Simulation summary

Task: estimate the MACE-MPA-0 (machine-learned potential) result for NbMo2GeSi5 (Cm).
Answer: cell volume per atom 14.1 Å3/atom

Task: estimate the TPSS result for InN (P63/mmc).
Answer: cell volume per atom 13.2 Å3/atom
Experiment gives InN (P63mc) a volume of 15.39 Å³/atom (diffraction).